Compound  Symmetry  observed  Method  Calculated band gap [eV]
tetragonal PbAl2Te4  P4/nbm, tetragonal  -  HSEsol  1.42
triclinic Bi7Ta3O18  P1, triclinic  -  hybrid DFT (HSE06)  3.66
Li9SrPd3  C2/m  -  r2SCAN+rVV10  0.00
Ba24CrZr5O36  P-1  -  DFT (r2SCAN)  0.81
monoclinic Cs2UF7  P2_1/c, monoclinic  -  hybrid DFT (HSE06)  3.30
monoclinic CuHgInTe3  Cm, monoclinic  -  HSE06+D3  0.69
orthorhombic SiSe (silicon monoselenide)  Pnma, orthorhombic  -  hybrid DFT (HSE06)  0.00
tetragonal Sr3LaV3O10  P4/mmm, tetragonal  -  hybrid DFT (HSE06)  0.00
tetragonal NaTaN2  I-42d, tetragonal  -  G0W0 with spin-orbit coupling  3.99
monoclinic NiMnV4O12  C2, monoclinic  -  r2SCAN+U  1.82
trigonal In3PS3  P3m1, trigonal  -  hybrid DFT (HSE06)  1.42
Fe2TiO5  Cmcm  band gap = 2.2 eV (n-type)  r2SCAN+U  2.59
ilmenite-type zinc metatitanate  -  band gap = 3.1 eV  HSE06 with spin-orbit coupling  4.77
Sc11Ta3O24  P1  -  hybrid DFT (HSE06)  5.46
alpha-Y2TiO5  -  -  PBE0  6.03
monoclinic Co3In2O8  C2/m, monoclinic  -  DFT (PBEsol)  0.00
Ca5TiSn4(BO3)10  P-1  -  hybrid DFT (HSE06)  4.99
La11Ga20SbO48  F222  -  hybrid DFT (HSE06)  3.66
LiAlSe2  Pna21  band gap = 3.6 eV (powder, optical band gap)  DD-r2SCANH with spin-orbit coupling  4.92
orthorhombic Ag7Cr8Hf8SnS32  Fmm2, orthorhombic  -  hybrid DFT (HSE06)  0.00
triclinic Ga11WSe30  P1, triclinic  -  hybrid DFT (HSE06)  1.16
orthorhombic Cs2BeTe2  Ibam, orthorhombic  -  hybrid DFT (HSE06)  3.25
BeTe  F-43m  band gap = 2.8 eV  hybrid DFT (HSE06)  2.71
monoclinic VSi17N24  Pm, monoclinic  -  DFT (r2SCAN)  0.88